Calculated properties

crystal  space group  system  functional  remark  result  experiment
Mg3ZnO4  R-3m  -0.8% uniaxial strain along [1-100]  PET-MAD-S 1.6+D3(BJ) (machine-learned potential)  -  energy difference ΔE with respect to the unstrained lattice 0.509 meV atom⁻¹; tension-positive uniaxial stress -2.341 GPa  -
orthorhombic Cu2PbS2Se  Imm2, no. 44  -  HSE06  -  average volume per atom 22.2 Å3/atom  -
tetragonal Pt5Rh  P4/mmm, no. 123  -  PBEsol  -  lowest zone-center optical phonon frequency (negative if imaginary) 53.66 cm-1; ab-plane electron-phonon resistivity at 300 K 9.957 micro-ohm cm; phonon resistivity ρ_ph parallel to c at T = 300 K 12.35 micro-ohm cm; electron-phonon coupling constant λ 0.481; electronic mean free path at T = 300 K 5.057 nm  -
hexagonal RbYS2  P63/mmc, no. 194  ε_biax = +0.75% in the (10-10) plane  HSE06+BSE  -  E_B of the lowest-lying direct exciton 0.586 eV; lowest bright exciton energy 3.438 eV; refractive index at λ = 589 nm from the Bethe–Salpeter equation 2.380  -
hexagonal WRh3  P63/mmc, no. 194  -  HSE06  -  average volume per atom 13.8 Å3/atom  volume 14.00 Å³/atom (diffraction)
hexagonal NbB4  P63/mmc, no. 194  -  HSE06  -  electronic DOS in a window of about ±0.2 eV centered on the Fermi energy 0.203 states/eV per atom  -
orthorhombic HfTa3Si2  Fmm2, no. 42  -  PET-OMat-S (machine-learned potential)  -  B_0 187 GPa  -
monoclinic MgMoO4  C2/c, no. 15  -  r2SCAN  -  formation energy -2.41 eV/atom  MgMoO4 (C2/m): formation enthalpy -329.9 kcal/mol (298 K)
cubic GeP2  Pa-3, no. 205  external pressure of 8 GPa  PBEsol  -  electronic DOS in a window of about ±0.4 eV centered on the Fermi energy 0.206 states/eV per atom  -
Ti2NbSn  Fm-3m  -  PBEsol  -  calculated energy band gap 0.00 eV  -
Y6Si3Te2S  C2/m  -  rSCAN  doubtful: it includes the strain energy of another functional's geometry  formation energy -1.34 eV/atom  -
tetragonal ordered Sr0.8Ba0.2O  I4/mmm, no. 139  -  WC  doubtful: it includes the strain energy of another functional's geometry  formation energy -2.75 eV/atom  -
MnB2  P63/mmc  -  HSE06  -  electronic DOS in a window of about ±0.4 eV centered on the Fermi energy 0.244 states/eV per atom; spin polarization near E_F -13.61 %; maximum local spin moment 3.222 Bohr magnetons  MnB2 (P6/mmm): ordered moment 2.6 μB (for Mn, 77 K)
Ta4SnC2P  P-6m2  -  MACE-MPA-0 (machine-learned potential)  -  formation energy -0.58 eV/atom  -
monoclinic Rb2KNa3F6  C2, no. 5  -  r²SCAN+D3(BJ)  doubtful: it includes the strain energy of another functional's geometry  formation energy -2.90 eV/atom  -
tetragonal VNi  P4/mmm, no. 123  -  PET-OMat-S (machine-learned potential)  -  B_0 193 GPa  -
orthorhombic Co2Al2SnSi  Imma, no. 74  -  MACE-MPA-0 (machine-learned potential)  -  lowest zone-center optical phonon frequency (negative if imaginary) 94.75 cm-1  -
cubic Li2RhGa  F-43m, no. 216  -  r2SCAN  -  electronic DOS in a window of about ±0.2 eV centered on the Fermi energy 0.314 states/eV per atom; average electron speed at the Fermi level 8.165 10⁵ m/s; Drude plasma energy ħω_p averaged over directions 6.664 eV; mean ρ_0 × λ over crystal directions 9.615 10⁻¹⁶ Ω m²  -
rhombohedral In4GaAs2Bi3  R3m, no. 160  -  PET-OMat-S (machine-learned potential)  without LO-TO splitting  maximum zone-center phonon frequency (no LO-TO splitting) 196 cm-1  -
tetragonal Hg4SSeTe2  I-42m, no. 121  under uniaxial strain of +2.4% in the [110] direction  PBEsol  -  energy difference ΔE with respect to the unstrained lattice 2.227 meV atom⁻¹; tension-positive uniaxial stress 0.981 GPa  -
B7P2Bi3Sb2  R3m  at 2.5 GPa  Hartree-Fock  -  average volume per atom 17.2 Å3/atom  -
trigonal Li2HfBr6  P-31m, no. 162  -  r²SCAN+D3(BJ)  -  lowest zone-center optical phonon frequency (negative if imaginary) 64.02 cm-1  -
cubic NbPt3  Pm-3m, no. 221  -  PET-OMat-S (machine-learned potential)  without LO-TO splitting  maximum zone-center phonon frequency (no LO-TO splitting) 158 cm-1  -
Ga8TeSe7  P3m1  +1.5% uniaxial strain along [11-20]  PET-MAD-S 1.6+D3(BJ) (machine-learned potential)  without LO-TO splitting  maximum zone-center phonon frequency (no LO-TO splitting) 306 cm-1  -
rhombohedral MgSc2O4  R3m, no. 160  -  PET-OMat-S (machine-learned potential)  -  VRH shear modulus G 54.37 GPa; Hill-averaged Young's modulus 144.7 GPa; elastic modulus C11 244.7 GPa; elastic modulus C12 108.7 GPa; elastic modulus C13 86.00 GPa; elastic modulus C33 233.7 GPa  -
orthorhombic K2Li2SnTe4  Fmm2, no. 42  ε_biax = +3.6% in the (001) plane  r2SCAN  without LO-TO splitting  maximum zone-center phonon frequency (no LO-TO splitting) 335 cm-1  -
triclinic CuPbGeAs3  P1, no. 1  -  HSE06  -  average volume per atom 24.6 Å3/atom  -
rhombohedral Sr2AuO2F  R-3m, no. 166  -  PBEsol  -  conduction-band effective mass 0.71 m₀  -
trigonal RbCdSbCl6  P312, no. 149  -  DD-RSH-CAM  -  calculated energy band gap 5.77 eV  -
tetragonal TaNi  P4/nmm, no. 129  -  r²SCAN+rVV10  -  formation energy -0.24 eV/atom  -
Na2YBiTe4  P2/m  +1% biaxial strain in the (100) plane  evGW@r²SCAN  -  calculated energy band gap 2.15 eV  -
tetragonal Co2RuSi2  I4/mmm, no. 139  ε_biax = -1% in the (001) plane  r2SCAN  without LO-TO splitting  maximum zone-center phonon frequency (no LO-TO splitting) 529 cm-1  -